BaITe (space group Immm) was studied in DFT (PBEsol), where its lowest q = 0 optical phonon frequency ν_opt (minus sign if imaginary) equals 23.90 1/cm.
ordered Ga0.125Al0.875Sb (space group Cm) was studied in r2SCAN meta-GGA, where its cell parameter a equals 14.47 Å, its lattice parameter b equals 4.368 Å and its lattice parameter c equals 15.11 Å.
KMo3Te3 (space group P63/m) was studied in r2SCAN meta-GGA, where its polycrystalline shear modulus in the Voigt-Reuss-Hill approximation equals 18.62 GPa, its E_VRH equals 46.39 GPa, its C11 equals 34.15 GPa, its C12 equals 14.62 GPa, its C13 equals 13.76 GPa and its C33 equals 180.1 GPa.
Within r2SCAN+D3(BJ), the (100) CaGePRh2 surface (space group I4mm) (6.0 Å thick film) is found to have an E_vac − EF of 4.0 eV.
Within vdW-DF3-opt1, Ca5Mg4Y (space group P4/mmm) (remark: doubtful: it includes the strain energy of another functional's geometry) is found to have an E_f of 0.0 eV per atom.
GaO4Rh (space group I41md) was studied in r2SCAN meta-GGA, where its volume equals 10 Å³/atom.
ordered In0.625Al0.375As (space group Pm) was studied in HSE06 hybrid DFT, where its calculated largest Eg near the Fermi energy equals 1.208 eV and its calculated occupied-unoccupied gap equals 1.208 eV.
Within LC-ωPBE, a neutral interstitial lithium atom in ordered Zr0.5Ti0.5Ge2O6 (space group C2) (36-atom simulation cell) (remark: doubtful) is found to have a calculated largest Eg near the Fermi energy of 7.737 eV.
the (10-11) NiSn surface (space group P6/mmm) (11.4 Å thick film) was studied in DFT-LDA, where its density of states within about 0.2 eV of the Fermi energy equals 0.627 states/eV per atom.
A rhodium atom occupying a palladium lattice site (next to 6 Cu and 8 Pd) in Cu4GaPd7 (space group P-3m1) (1-in-21 replacement) was studied in DFT (PBEsol), where its ΔE_sub equals 0.8 eV.
Within r2SCAN meta-GGA, a copper atom occupying a nickel lattice site in delta-Al3Ni2 (1-in-18 replacement) is found to have a ΔE_sub of 0.8 eV.
Within PBEsol+DMFT, a titanium atom occupying a cadmium lattice site in chalcopyrite CdGeP2 (1-in-8 replacement) is found to have a largest persistent d-electron local moment in the paramagnet of 1.791 μ_B and a largest instantaneous d-shell moment m_inst of 2.119 μ_B.
An indium atom occupying an aluminum lattice site in Al2CuMo (space group P4/mmm) (dopant: In, 6.25%) was studied in HSE06 hybrid DFT (remark: doubtful), where its net spin magnetization integrated over the cell equals 6.028 μ_B.
Within HSE06 hybrid DFT, a neutral Cu vacancy (site 3 of 3) in TaNbCu2Al2 (space group Amm2) (36-atom cell) (remark: doubtful: the average over energy may be far from the value at the Fermi level itself, and can even change the other way) is found to have a density of states within about 0.4 eV of the Fermi energy of 0.470 states/eV per atom.
Within optB88-vdW, a molybdenum atom occupying a niobium lattice site in Cu4NbPd (space group F-43m) (1-in-4 replacement) is found to have a density of states within about 0.4 eV of the Fermi energy of 0.623 states/eV per atom.
the (110) Ni2PdSc3 surface (space group P4/mmm) (4.5 Å thick film) was studied in r2SCAN+rVV10, where its surface formation energy equals 1.5 J/m^2.
A sheet of ZrPt2S6 (space group C2/m) (2 layers) was studied in vdW-DF3-opt2 (remark: doubtful: the cells may differ in a second way, such as a distortion that only some of them made, so their differences needn't come from the stated change), where its calculated energy band gap equals 1.1 eV.
the (100) F6K2NaSc surface (space group I4/m) (8.9 Å thick film) was studied in HSE12s, where its calculated energy band gap equals 7.2 eV.
A bismuth atom occupying a selenium lattice site (next to 6 Pb) in Pb4S3Se2Sn (space group Cm) (1-in-6 replacement) was studied in PET-MAD-S 1.6 (machine-learned potential), where its ΔE_sub equals 2.1 eV.
the (110) H6LiNa2Rh surface (space group Fm-3m) (5.1 Å thick film) was studied in DFT (PBEsol), where its electron affinity (EA) equals 2.0 eV.
Ir substituting for Sb (next to 6 Se) in Sb2Se2Te (space group R3m) (1 in 14) was studied in HISS, where its calculated largest Eg near the Fermi energy equals 0.595 eV and its calculated occupied-unoccupied gap equals 0.595 eV.
A thallium atom occupying a cadmium lattice site in BeCd4Te5 (space group I-4) (1-in-12 replacement) was studied in DFT (PBEsol) (remark: doubtful: the moment doesn't fit the electron count, so bands are partly filled on this k-mesh), where its net spin magnetization integrated over the cell equals 0.566 μ_B and its maximum local spin moment equals 0.092 μ_B.
Within HISS, a bismuth atom occupying a scandium lattice site in BaO3Sc (space group Pm-3m) (1-in-8 replacement) is found to have a density of states within about 0.4 eV of the Fermi energy of 0.532 states/eV per atom.
the (001) C3Sc2W2 surface (space group C2/m) (10.3 Å thick film) was studied in HSE06 hybrid DFT, where its E_vac − EF equals 4.4 eV.
A neutral Cu vacancy (next to 12 Cu) in Cu7Ge (space group Fm-3m) (32-atom cell) was studied in r2SCAN meta-GGA, where its density of states within about 0.4 eV of the Fermi energy equals 0.269 states/eV per atom.
Ba2O3Zn (space group C2/c) was studied in DFT (PBEsol), where its calculated energy band gap equals 2.9 eV.
the (100) Fe13Si2 surface (space group C2/m) (11.3 Å thick film) was studied in WC, where its density of states within about 0.2 eV of the Fermi energy equals 0.938 states/eV per atom, its spin polarisation near the Fermi level equals -4.16 % and its maximum local spin moment equals 2.613 μ_B.
Within r2SCAN+SOC, the (100) AgLaZn2 surface (space group Pnma) (10.5 Å thick film) is found to have an E_vac − EF of 3.2 eV.
Within r2SCAN+SOC, the neutral gallium vacancy in Ga2SrZn3 (space group P6/mmm) (36-atom supercell, referenced to the pure elements) (remark: doubtful: it includes the strain energy of another functional's geometry) is found to have a formation energy E_f of 0.3 eV.
Within DFT-LDA, a neutral In vacancy (next to 9 In) in CoIn8 (space group P31m) (27-atom cell, In-rich) (remark: doubtful: it includes the strain energy of another functional's geometry) is found to have a formation energy E_f of 1.2 eV.
Within r2SCAN meta-GGA, the (100) ordered Ga0.2Al0.8N surface (space group I-4) (7.0 Å thick film) is found to have an ionization potential of 5.9 eV.
When CoRh2Sn (I4/mmm) is measured, the saturation moment per atom is 0.61 μB. Within MS1, CoRh2Sn (space group I4/mmm) is found to have a magnetic moment per atom of 0.5 Bohr magnetons per atom.